DFT results

Compound & Symmetry & System & Functional & Remark & Result & observed \\
\hline
KNaPH & P3m1 & - & HSE06 & - & calculated E$_{g}$^dir 2.174 eV; harmonic mean of the directional hole effective masses 0.976 mₑ & - \\
ordered Mg$_{0.2}$Hg$_{0.2}$Zn$_{0.6}$Se & R3m & at the lattice parameters of MgHgZn$_{3}$S$_{5}$ & r2SCANh & - & calculated E$_{g}$^dir 1.780 eV & - \\
ordered In$_{0.5}$Ga$_{0.25}$Al$_{0.25}$Sb$_{0.75}$As$_{0.25}$ & P1 & (001) in-plane biaxial strain of -1% & mTASK & - & calculated E$_{g}$^dir 1.086 eV & - \\
Pb3Sn3S2Se4 & P-3m1 & +2.25% uniaxial strain along [1-100], other dimensions held & LAK & - & calculated E$_{g}$^dir 0.330 eV & - \\
SnGeSi6 & Pm & - & LC-ωPBE & - & calculated E$_{g}$^dir 4.888 eV & - \\
Rb2SeCl4IBr & I4mm & +1.2% biaxial strain in the (110) plane & PBEsol+D3(BJ) & - & calculated E$_{g}$^dir 1.790 eV & - \\
Sr2AuBiO6 & C2/m & -0.8% biaxial strain in the (010) plane & TASK & - & calculated E$_{g}$^dir 2.044 eV & - \\
rock-salt CdS & Fm-3m & +2% biaxial strain in the (111) plane & PBEsol & doubtful: the gap is so narrow that the bands may be crossed or inverted & calculated E$_{g}$^dir 1.435 eV & unstrained CdS (P63mc): band gap = 2.42 eV (bulk) \\
calcium fluoride CaF$_{2}$ & P4$_{2}$/mnm & - & PBEsol & - & calculated E$_{g}$^dir 6.791 eV & CaF2 (Fm-3m): smallest direct gap = 12.1 eV (far-UV reflectance) \\
AlB$_{2}$N$_{3}$ & P3m1 & uniaxial strain ε = -0.5% along [11-20] & HSE06 & - & calculated E$_{g}$^dir 5.677 eV & - \\
gold lanthanum oxide AuLaO$_{2}$ & R-3m & - & r2SCAN & - & calculated E$_{g}$^dir 2.953 eV & - \\
B$_{3}$N$_{2}$P & I-4m2 & pressure: 5 GPa & HSE06 & - & calculated E$_{g}$^dir 2.685 eV & - \\
ordered Mg$_{0.25}$Cd$_{0.25}$Hg$_{0.5}$S & Pm & - & HSE06 & - & calculated E$_{g}$^dir 1.693 eV & - \\
ordered Na$_{0.5}$Li$_{0.5}$AuPbTe$_{2}$ & P2 & - & HSE06 & - & calculated E$_{g}$^dir 2.069 eV & - \\
AgHg2GaS4 & I-42m & -1% biaxial strain in the (001) plane & HSE06 & - & calculated E$_{g}$^dir 1.199 eV; energy relative to the unstrained structure 0.828 meV atom⁻¹; average in-plane stress (tensile positive) -0.559 GPa & - \\
YAgSSe & P21 & - & DD-r2SCANH & - & calculated E$_{g}$^dir 2.203 eV & - \\